First-principles data

compound; symmetry; system; functional; remark; result; lab value
cubic NiRuBe2; Fm-3m; -; r²SCAN; -; total magnetic moment per atom 0.00 μB per atom; -
monoclinic K4Hf2(O2)F10; C2/m; -; r2SCAN+rVV10; -; E_form -3.43 eV per atom; -
monoclinic Hg2SnS2Br2; P21/c; -; r2SCAN+rVV10; -; average volume per atom 27.8 A^3/atom; -
double perovskite Ca2AlTaO6; -; -; r²SCAN; -; "G-modulus 113 GPa; Young's modulus 283 GPa"; -
orthorhombic ZnAlRhO4; Imma; -; r²SCAN; -; calculated direct band gap 1.77 eV; -
β-CuSCN(11-20) surface; P63mc; -; r²SCAN; -; surface energy σ 0.11 J m⁻²; -
rhombohedral BeGeF6(11-20) surface; R-3; -; r²SCAN; -; surface energy σ 0.34 J m⁻²; -
Cs2AlRe(CN)6; Fm-3m; -; r2SCAN+rVV10; -; "density 3.85 g cm⁻³; energy above the lowest-energy combination of other phases -34 meV atom⁻¹; E_coh 5.98 eV per atom"; -
ErPt2; Fd-3m; (100) surface; r²SCAN; -; vacuum work function 3.72 eV; -
HgSe3; C2; -; HSE06; -; calculated direct band gap 1.76 eV; -
tetragonal MnNiAl2; I4/mmm; -; r2SCAN, quasi-harmonic to first order; -; "average linear CTE at 300 K (r2SCAN) 16.2 ×10⁻⁶ K⁻¹; r2SCAN average linear TEC in the range 300–1000 K 17.5 ×10⁻⁶ K⁻¹; thermodynamic Gruneisen parameter γth at T = 300 K from the r2SCAN meta-GGA 1.94; r2SCAN thermal pressure coefficient at 300 K 5.67 MPa/K"; -
orthorhombic AgTiO(AsO4); Pna21; -; r2SCAN+rVV10; -; total magnetic moment per atom 0.00 μB per atom; -
rhombohedral SrHf(BO3)2; R-3; -; G0W0 with spin-orbit coupling; -; calculated energy gap 8.17 eV; -
Bi2Ti2O7; P21; -; r2SCAN+U; -; total magnetic moment per atom 0.00 μB per atom; -
tetragonal (SF3)(BF4); P-4; (120) facet; r2SCAN+rVV10; -; surface energy σ 0.08 J m⁻²; -
tetragonal TiSn2O6; P42/mnm; -; r²SCAN; -; E_form -2.33 eV per atom; -
orthorhombic CuHg2AlTe4; Pmn21; -; strained cells' stresses (r2SCAN+rVV10); -; longitudinal modulus M passed to AMSET 71 GPa; -
rhombohedral Mg5Pd5Sb; R3m; -; r2SCAN+rVV10; -; "G-modulus 30 GPa; Young's modulus 80 GPa"; -
fluorite-type BaBr2; -; -; r²SCAN; -; average volume per atom 38.4 A^3/atom; BaBr2 (Pnma): volume 33.90 Å³/atom (diffraction)
monoclinic Rh4Pd6ZnSi5; Pm; -; r²SCAN; -; calculated energy gap 0.00 eV; -
Ta2V3Si; P63/mmc; -; r²SCAN; -; compression modulus 206 GPa; -
tetragonal Tl2Ca2Pb2Mg3Ge4S16; I-42d; -; r²SCAN; -; "r2SCAN phonon thermal conductivity in the a direction at 300 K from Boltzmann transport theory 0.55 W/m-K; κ_lat,b (300 K, BTE, r2SCAN) 0.55 W/m-K; κph ∥ c (300 K, BTE, r2SCAN) 0.59 W/m-K; MFP below which phonons contribute 50% of κ_lat at 300 K (r²SCAN, BTE) 34.3 nm; direction-averaged phonon thermal conductivity of the isotopically pure crystal at 300 K from the Boltzmann transport equation with r2SCAN 0.56 W/m-K; r2SCAN BTE 4ph share of heat-carrying phonon scattering at T = 300 K 13.2 %"; -
CuB2O4; I-42d; -; r²SCAN; the magnetic order is undecided; "maximum atomic magnetic moment μ_max 0.70 μ_B; Js 0.13 T; energy change from FM to the most stable non-FM ordering -4 meV per magnetic atom"; -
tetragonal Cu3Au; I4/mmm; -; r2SCAN, from the Fermi surface; -; directionally averaged Drude plasma energy 8.16 eV; -